Computed values

tetragonal Ni₄Pt₄Cu in I4/mmm, +3% biaxial strain in the (110) plane, other dimensions held; EAM (force field); elastic strain energy: 27.50 meV per atom; average in-plane normal stress (+ tensile, − compressive): 11.19 GPa
orthorhombic BeZnPb₂As₄ in Ama2; PET-MAD-S 1.6 (machine-learned potential); volume: 25.0 A^3/atom
Ti4CoNi3Si4 in Pm; DFT-PBEsol; DOS within ~0.4 eV of EF: 0.660 states/eV per atom
hexagonal MoNi₃ in P6₃/mmc; EAM (force field) (remark: without LO-TO splitting); top zone-centre optical mode: 288 cm-1
hexagonal TaNb₂ReS₈ in P6̄m2; MS1 (remark: doubtful: it includes the strain energy of another functional's geometry); E_form: -0.81 eV/atom
SrMg2Zn2 in I4/mmm; DFT-HSE06; E_form: -0.15 eV/atom
HfTiAu2Cu2In2 in I-4; MACE-MPA-0 (machine-learned potential); bulk modulus: 93 GPa
SrCu2S2 in I4/mmm; PBEsol+D3; me*: 0.26 m_0
orthorhombic Ge₇C in Pmm2, +3% biaxial strain in the (010) plane; GFN1-xTB (tight binding); volume: 22.0 A^3/atom
CaWMnP2 in I-4m2; DFT-PBEsol; net spin moment: 0.45 μB/atom
Sr4Tl2Ge2BiAs in Pm; mBEEF; DOS within ~0.2 eV of EF: 0.127 states/eV per atom
YPdGa in P-62m; DFT-PBEsol; volume: 19.1 A^3/atom
Ni8N in Fm-3m, +1% uniaxial strain along [001]; MACE-MPA-0 (machine-learned potential); volume: 10.4 A^3/atom
rhombohedral KMg₂Zn₂Bi₃ in R3̄m; DFT-r2SCAN; a: 4.625 Å; unit-cell edge length c: 39.05 Å; mass per unit volume: 5.822 g/cm3; avg. NN distance rNN: 2.905 Å
trigonal LiCrS₂ in P3̄m1; DFT-HSE06 (remark: not the ground state); largest local spin magnetic moment μ_spin: 3.006 μ_B [expt.: ordered moment 2.26 μB (powder, for Cr, neutron diffraction)]
AgBiTe2 in R-3m, started as P-3m1; vdW-DF-cx; volume: 28.6 A^3/atom [expt.: AgBiTe2 (P-3m1): volume 29.89 Å³/atom (diffraction)]
rhombohedral Po₃Bi₂ in R3̄m; PET-MAD-S 1.6+D3(BJ) (machine-learned potential); Voigt–Reuss–Hill shear modulus: 14.46 GPa; VRH Young's modulus: 38.58 GPa; C11: 58.06 GPa; C12: 24.00 GPa; C13: 33.51 GPa; C33: 50.52 GPa
orthorhombic C₆H₂I₂N₂O in P2₁2₁2₁; rVV10 (remark: without LO-TO splitting); top zone-centre optical mode: 3112 cm-1
orthorhombic ordered Cs₀.₅K₁.₅S in Fmmm; DFT-HSE06; configurational energy (P4̄m2 ordering taken as zero): -1.636 meV per atom
hexagonal ordered Sn₂BTe₀.₅Se₀.₅ in P6̄m2; DFT-HSE06; E_form: 0.39 eV/atom
trigonal Hf₃Ta₂WN₆ in P3m1, +3% uniaxial strain along [11-20]; rSCAN; DOS within ~0.4 eV of EF: 0.327 states/eV per atom
orthorhombic WRu₂Pt in Amm2, -3% biaxial strain in the (001) plane, other dimensions held; revTPSS; DOS within ~0.2 eV of EF: 0.711 states/eV per atom; elastic strain energy: 65.45 meV per atom; average in-plane normal stress (+ tensile, − compressive): -26.51 GPa
rhombohedral Sr₂LuIn₃O₈ in R3̄m; DFT-PBEsol; C13: 88.19 GPa; C33: 194.6 GPa; C44: 26.53 GPa; isotropic Poisson ratio (VRH): 0.384; polycrystalline longitudinal elastic wave velocity vl: 5.078 km/s; transverse sound velocity vt of the polycrystalline aggregate: 2.204 km/s
Zr3MoRu2Si3 in Amm2, -0.5% uniaxial strain along [001]; DFT-PBEsol; volume: 15.8 A^3/atom
rhombohedral ordered Ga₀.₂In₀.₆Al₀.₂N in R3m; HISS; me*: 0.18 m_0
chalcopyrite magnesium silicon arsenide; LAK (remark: doubtful: it includes the strain energy of another functional's geometry); E_form: -0.37 eV/atom
HfNiSiAs in P4/nmm; DFT-r2SCAN; volume: 15.2 A^3/atom
trigonal RbCrS₂O₈ in P3̄, +2.4% shear strain between [0001] and [1-100]; DFT-PBEsol (remark: doubtful); hole effective mass mh* harmonically averaged over directions: 7.987 m_0
tetragonal carbon dioxide in P4₂/mnm, at 4 GPa; PBEsol+D3(BJ)-ATM (remark: without LO-TO splitting); top zone-centre optical mode: 2348 cm-1 [expt.: CO2 (alpha-CO2 (cubic), Pa-3): highest zone-centre phonon 2344 cm⁻¹ (film, 65 K, infrared transmission spectroscopy)]
tetragonal ZrMnGe in I4/mmm, +0.75% uniaxial strain along [001]; DFT (LDA) (remark: doubtful); volume: 15.4 A^3/atom
tetragonal Ti₅Mo₄Al in P4/mmm; DFT (LDA); DOS within ~0.2 eV of EF: 1.289 states/eV per atom
trigonal IrNi₃Pt₆Al₂ in P3m1; DFT-PBEsol; DOS within ~0.4 eV of EF: 1.179 states/eV per atom